First-principles data

We ran DFT (PBEsol) on orthorhombic SnZnCdO4 (space group Pmma) (-1% [001] uniaxial strain) and found that its me* is 0.16 m0.

When tetragonal Pt2NbLi (space group P4/mmm) (under biaxial strain of -1% in the (001) plane) is calculated with BEEF-vdW, the theoretical energy band gap is 0.0 eV.

In experiments on GaSe (P63/mmc), the volume is 24.13 Å³/atom (diffraction). When 3R-GaSe is calculated with r2SCAN+rVV10, the atomic volume is 25 Å^3/atom.

We ran DFT-LDA on monoclinic In2NiCu4Ag (space group Pm) (remark: doubtful: it includes the strain energy of another functional's geometry) and found that its enthalpy of formation is 0.0 eV atom⁻¹.

When orthorhombic V2CaS4 (space group Pnma) is calculated with DFT (PBEsol), the spin polarisation of the electronic states near the Fermi level is 86.78 % and the maximum spin magnetic moment on a single atom is 1.628 μ_B.

We ran v2-sregTM on hexagonal MnNbAs (space group P-62m) (remark: not the ground state) and found that its magnetization M is 0.5 μ_B/atom.

We ran HSE06 hybrid DFT on tetragonal NbPb2O4 (space group I4/mmm) (remark: doubtful: it includes the strain energy of another functional's geometry) and found that its enthalpy of formation is -1.7 eV atom⁻¹.

When tetragonal SnBa4Br10 (space group I4/m) is calculated with PET-MAD-S 1.6 (machine-learned potential), the enthalpy of formation is -2.3 eV atom⁻¹.

When Pd6S (space group R-3m) is calculated with GFN1-xTB (tight binding), the lowest zone-center optical phonon frequency (negative if imaginary) is 39.18 cm⁻¹.

When monoclinic CAsF5N2OSe2 (space group P2_1/c) (lattice fixed to that of CAsF5N2OS2) is calculated with HISS, the me* is 4.27 m0.

We ran HSE06 hybrid DFT on MnLi2SiTe4 (space group I-42m) and found that its magnetization M is 0.6 μ_B/atom.

We ran GLLB-SC on monoclinic CdClI (space group P2_1/m) (+2.4% [001] uniaxial strain) and found that its me* is 0.37 m0.

When tetragonal Pd5ScAs (space group P4/mmm) is calculated with DFT-LDA, the enthalpy of formation is -0.7 eV atom⁻¹.

We ran HSE06 hybrid DFT on HfZrCu2Ga2 (space group P-6m2) (+1% uniaxial strain along [0001], other dimensions held) and found that its theoretical energy band gap is 0.0 eV.

We ran MEAM (force field) on L12 Pd3Ti (under biaxial strain of +2.4% in the (111) plane) and found that its elastic strain energy is 13.71 meV atom⁻¹ and its average in-plane stress (tensile positive) is 5.759 GPa.

When orthorhombic RhCa2 (space group Pnma) is calculated with OFR2 (remark: doubtful: it includes the strain energy of another functional's geometry), the ΔE relative to Fm-3m is -73.25 meV atom⁻¹.

We ran DFT (PBEsol) on Mg2Hf2Zr (space group I4/mmm) and found that its enthalpy of formation is 0.0 eV atom⁻¹.

We ran HSE06 hybrid DFT on AgSn2InTe4 (space group P2/m) (remark: doubtful: it includes the strain energy of another functional's geometry) and found that its enthalpy of formation is -0.2 eV atom⁻¹.

We ran r2SCAN meta-GGA on Pd3Ni3GeSi5 (space group P4mm) (-3.6% uniaxial strain along [110], other dimensions held) and found that its average distance from each atom to its closest neighbor is 2.341 Å, its shortest Ni–neighbor distance in the first coordination shell is 2.263 Å and its largest Ni–ligand distance in the first coordination shell is 2.832 Å.

We ran r2SCAN+D3(BJ) on C2H16Ga9N (space group P21) and found that its me* is 1.84 m0.

When orthorhombic PdK2Se2 (space group Immm) is calculated with HSE06 hybrid DFT, the theoretical lowest direct band-gap energy E_dir is 2.350 eV.

When rhombohedral WTiCSi (space group R3m) (under biaxial strain of -1.2% in the (0001) plane) is calculated with DFT (PBEsol), the electronic DOS in a window of about ±0.2 eV centered on the Fermi energy is 0.773 states/eV per atom, the mean carrier speed at the Fermi energy is 3.922 10⁵ m/s, the elastic strain energy is 2.760 meV atom⁻¹ and the average in-plane stress (tensile positive) is -2.755 GPa.

When unstrained TiBaO3 (phase not stated) is measured, the band gap is 3.41 eV (polycrystal, thermal gap extrapolated to 0 K from high-temperature redox enthalpies, high-temperature equilibrium conductivity). When orthorhombic TiBaO3 (shear strain of +3% between the [010] and [100] directions) is calculated with HSE06 hybrid DFT, the theoretical energy band gap is 3.9 eV.

When tetragonal La4O3 (space group I4/mmm) is calculated with SevenNet-0 (machine-learned potential), the atomic volume is 20 Å^3/atom.

We ran DFT (PBEsol) on rhombohedral Be4NaAs3 (space group R-3m) and found that its mh* (harmonic average over directions) is 0.317 m0.

When orthorhombic Ag2Mo (space group Immm) is calculated with DFT (PBEsol), the electronic DOS in a window of about ±0.2 eV centered on the Fermi energy is 0.966 states/eV per atom, the mean carrier speed at the Fermi energy is 3.230 10⁵ m/s, the spin polarisation of the electronic states near the Fermi level is 28.60 %, the arithmetic mean of the Voigt and Reuss shear moduli is 38.46 GPa, the aggregate Young's modulus Y (VRH) is 107.1 GPa and the νH is 0.393.

When orthorhombic ZnHgMg2SeTe3 (space group Pmm2) is calculated with B1WC, the theoretical lowest direct band-gap energy E_dir is 1.803 eV.

We ran r2SCAN meta-GGA on tetragonal CuIrO4 (space group I4_1md) (remark: without LO-TO splitting) and found that its highest phonon wavenumber at q = 0 (without LO–TO splitting) is 764 cm⁻¹.

When trigonal W2S2SeTe (space group P3m1) (under biaxial strain of -2% in the (0001) plane) is calculated with r2SCAN+D3(BJ), the out-of-plane strain ε⊥ for the (0001) orientation is 0.801 %.

We ran PBEsol+DMFT on trigonal CuCo7Ta3W (space group P3m1) and found that its theoretical energy band gap is 0.0 eV.

When tetragonal PdTiSc2 (space group P4/mmm) is calculated with DFT-LDA, the enthalpy of formation is -0.4 eV atom⁻¹.

When a sheet of ordered GeS1.5Se0.5 (lattice fixed to that of Sn2S3Se) is calculated with HSEsol, the ionization potential is 7.1 eV.